DFT results

## tetragonal CaScTiPt<sub>2</sub> in I-4m2, #119, Nb replacing Sc, site fraction 1/5
r2SCAN results
electronic density of states near the Fermi level (within about 0.4 eV): 0.680 states/eV per atom

## (110) monoclinic KCuH<sub>2</sub> surface in C2/m, #12, 16.6 Å thick
PBEsol+D3(BJ) results
remark: doubtful: it includes the strain energy of another functional's geometry
specific surface energy: 0.7 J/m^2

## tetragonal CaTi<sub>2</sub>Ga<sub>4</sub> in I4/mmm, #139
PET-OMat-S (machine-learned potential) results
remark: without LO-TO splitting
highest optical phonon frequency at Γ: 283 cm^-1

## D019 MoCo<sub>3</sub>
PBEsol results
atomic volume: 11 Å^3/atom
experiment: volume = 11.69 Å³/atom (diffraction)

## Hf6N5 in C2/m, neutral H interstitial, 33-atom cell
r2SCAN results
maximum atomic displacement in the host lattice: 0.038 Å

## tetragonal VPd in P4/nmm, #129
PET-OMat-S (machine-learned potential) results
remark: without LO-TO splitting
highest optical phonon frequency at Γ: 258 cm^-1

## cubic CrPt<sub>7</sub> in Fm-3m, #225, Mn replacing Cr, site fraction 1/4
r2SCAN results
a-axis length: 7.853 Å
average distance from the dopant site to its 12 nearest neighbors: 2.783 Å
ΔV/V (per-atom volumes): 0.099 %

## cryolite-type Na<sub>3</sub>VF<sub>6</sub>, Hg replacing Na (7-fold site), x_Hg = 16.7%
PBEsol+DMFT results
largest paramagnetic-state d-shell local moment at long times: 1.955 μ_B
maximum equal-time d-shell moment: 2.103 μ_B

## (010) orthorhombic LaRh<sub>2</sub>Zn<sub>5</sub> surface in Immm, #71, 7.5 Å thick
HSE06 results
electron work function: 3.8 eV

## monoclinic Ca<sub>2</sub>Y<sub>3</sub>S<sub>6</sub> in C2/m, #12, Cl replacing S (site 2 of 2), site fraction 1/18
r2SCAN+SOC results
electronic density of states near the Fermi level (within about 0.4 eV): 0.293 states/eV per atom

## rhombohedral MgRh<sub>2</sub>Bi<sub>4</sub> in R-3m, #166
r2SCAN results
computed band gap: 0.0 eV

## monoclinic La<sub>2</sub>AgGa<sub>10</sub> in C2/m, #12, In replacing Ga (site 1 of 4), site fraction 1/40
r2SCAN+D3(BJ)-ATM results
remark: doubtful: it includes the strain energy of another functional's geometry
substitution energy: 0.3 eV

## triclinic Ca<sub>3</sub>NiGa<sub>3</sub> in P-1, #2
LDA results
electronic density of states near the Fermi level (within about 0.4 eV): 0.663 states/eV per atom

## Na2AgAuTe2 in P-6m2, (11-20) surface, 9.3 Å film
rMGGAC results
E<sub>vac</sub> − E<sub>VBM</sub>: 5.7 eV

## UPTe in I4/mmm
MS-B86bl results
magnetization M: 0.5 Bohr magnetons per atom
experiment: saturation moment per atom = 0.4567 μB (5 K, spontaneous moment from easy-axis magnetisation)

## Rb2MnHgCl6 in R-3, neutral Cl vacancy, 30-atom cell, from the pure elements
LDA results
remark: not the ground state; doubtful: it includes the strain energy of another functional's geometry
defect formation enthalpy ΔH<sub>f</sub>: 1.9 eV

## orthorhombic Pb<sub>5</sub>S<sub>4</sub>Te in Immm, #71, neutral missing S atom (site 2 of 2), 30-atom supercell, referenced to the pure elements
PET-MAD-S 1.6 (machine-learned potential) results
defect formation enthalpy ΔH<sub>f</sub>: 2.8 eV

## InGa<sub>3</sub>Se<sub>4</sub>, Al replacing Ga (site 3 of 3) in a sheet, site fraction 1/12
HISS results
E<sub>vac</sub> − E<sub>VBM</sub>: 6.6 eV

## monoclinic ScHfTe<sub>4</sub> in P2/m, #10, Nb replacing Hf, site fraction 1/4
r2SCAN+SOC results
remark: doubtful: it includes the strain energy of another functional's geometry
substitution energy: 1.4 eV

## NbMo3Co3 in P-6m2
PET-OMat-S (machine-learned potential) results
transverse sound velocity v<sub>t</sub> of the polycrystalline aggregate: 3.447 km/s
Debye temperature from elastic constants: 478.6 K

## LaBi<sub>3</sub>, (100) slab, ~9 Å thick ({110} of the parent tetragonal lattice), outermost Bi replaced by Mg
r2SCAN results
electron work function: 3.4 eV

## trigonal Hf<sub>6</sub>CN<sub>2</sub> in P-31m, #162, neutral C self-interstitial, 27 atoms per supercell
r2SCAN results
electronic density of states near the Fermi level (within about 0.4 eV): 0.497 states/eV per atom

## 2H β-GaSe, Au replacing Ga, site fraction 1/16
r2SCAN+D3(BJ) results
computed widest DOS gap near the Fermi level E<sub>F</sub>: 0.445 eV
experiment: undoped GaSe (P63/mmc): band gap = 2.0 eV

## (100) layered perovskite Sr<sub>2</sub>RuO<sub>4</sub> surface in I4/mmm, #139, 9.6 Å thick
r2SCAN results
mean nearest-neighbour distance: 2.116 Å
film thickness measured between the outermost atomic centers: 8.004 Å
min. internuclear distance: 1.872 Å

## tetragonal Sc<sub>3</sub>CoAu<sub>2</sub> in P4/mmm, #123
PBEsol results
c<sub>13</sub>: 100.6 GPa
c<sub>33</sub>: 165.0 GPa
c<sub>44</sub>: 48.33 GPa
highest spin moment of any atom: 0.697 μ_B
VRH Poisson's ratio: 0.343

## cubic Li<sub>9</sub>NS<sub>3</sub> in Pm-3m, #221, Co replacing Li (8-fold site), site fraction 1/36
PBEsol results
M<sub>tot</sub> per cell: 2 μ_B
highest spin moment of any atom: 1.624 μ_B

## orthorhombic Ti<sub>3</sub>CuAl<sub>8</sub> in Imm2, #44, neutral missing Al atom (site 7 of 8), 24 atoms per supercell
LDA results
electronic density of states near the Fermi level (within about 0.4 eV): 0.525 states/eV per atom

## triclinic Cd<sub>2</sub>Zn<sub>4</sub>SeTe<sub>5</sub> in P1, #1
r2SCAN results
a-axis length: 4.366 Å
b-axis lattice constant: 7.611 Å
lattice parameter c: 11.55 Å

## Hg8S6TeSe in Cm
r2SCAN+SOC results
remark: doubtful: it includes the strain energy of another functional's geometry
ΔH<sub>f</sub>: -0.2 eV atom⁻¹

## rhombohedral Li<sub>2</sub>OsCl<sub>6</sub> in R-3, #148
LDA results
magnetization M: 0.2 Bohr magnetons per atom

## (110) tetragonal Zr<sub>4</sub>Zn<sub>3</sub>Al surface in P4/mmm, #123, 10.8 Å thick
HSE06 results
electron work function: 3.9 eV

## MgRh3In2 in P-3m1
r2SCAN+D3(BJ)-ATM results
atomic volume: 16 Å^3/atom